First-principles data

[MACE-MPA-0 (machine-learned potential)] In2Al2N2PAs (space group No. 25), biaxial ε_∥ = +1%, (100) plane (remark: doubtful: it relaxed to a cell whose proportions differ from the given one's by over 8%; without LO-TO splitting): highest Γ-point phonon frequency = 604 1/cm
[DFT-PBEsol] Bi3Co4La2As (space group No. 38) (remark: without LO-TO splitting): highest Γ-point phonon frequency = 288 1/cm
[PET-OMat-S+D3(BJ) (machine-learned potential)] AlGa3As3Sb (space group No. 160), +3.6% shear deformation between [0001] and [1-100] (remark: without LO-TO splitting): highest Γ-point phonon frequency = 346 1/cm
[DFT-r2SCAN] TiAl3-type Pd3V, biaxial ε_∥ = +2%, (001) plane (remark: without LO-TO splitting): highest Γ-point phonon frequency = 207 1/cm
[PET-MAD-S 1.6 (machine-learned potential)] PbZrBa2O6 (space group No. 87) (remark: without LO-TO splitting): highest Γ-point phonon frequency = 731 1/cm
[DFT-r2SCAN] NiAs-type MgSe (space group P63/mmc), -0.75% biaxial strain in the (0001) plane (remark: without LO-TO splitting): highest Γ-point phonon frequency = 376 1/cm
[DFT-HSE06] Al2In3As5 (space group No. 160), at 3 gigapascals (remark: without LO-TO splitting): highest Γ-point phonon frequency = 385 1/cm
[DFT-PBEsol] Ba2SiSe5 (space group Cm) (remark: without LO-TO splitting): highest Γ-point phonon frequency = 449 1/cm
[DFT-r2SCAN] LiNbO3-type ZnTiO3 (space group R3c), -0.8% uniaxial strain along [1-100] (remark: without LO-TO splitting): highest Γ-point phonon frequency = 786 1/cm
[DFT-r2SCAN] In2Zn3O6 (space group No. 160), biaxial ε_∥ = +3%, (0001) plane (remark: without LO-TO splitting): highest Γ-point phonon frequency = 623 1/cm
[DFT-PBEsol] rock-salt calcia (space group No. 225), -1.5% uniaxial deformation along [110] (remark: without LO-TO splitting): highest Γ-point phonon frequency = 289 1/cm [observed: unstrained CaO (Fm-3m): highest zone-centre phonon = 311 cm⁻¹]
[DFT-PBEsol] SnGe (space group No. 53) (remark: without LO-TO splitting): highest Γ-point phonon frequency = 260 1/cm
[DFT-PBEsol] AuNiRh4 (space group No. 123) (remark: without LO-TO splitting): highest Γ-point phonon frequency = 246 1/cm
[MACE-MPA-0 (machine-learned potential)] CdSbP (space group C2), +0.5% uniaxial strain along [100] (remark: without LO-TO splitting): highest Γ-point phonon frequency = 352 1/cm
[MACE-MPA-0 (machine-learned potential)] AcCuTeO6 (space group P312), +3.6% shear strain between [11-20] and [0001] (remark: without LO-TO splitting): highest Γ-point phonon frequency = 649 1/cm
[DFT (LDA)] Hg2GePbBi4 (space group No. 82) (remark: without LO-TO splitting): highest Γ-point phonon frequency = 178 1/cm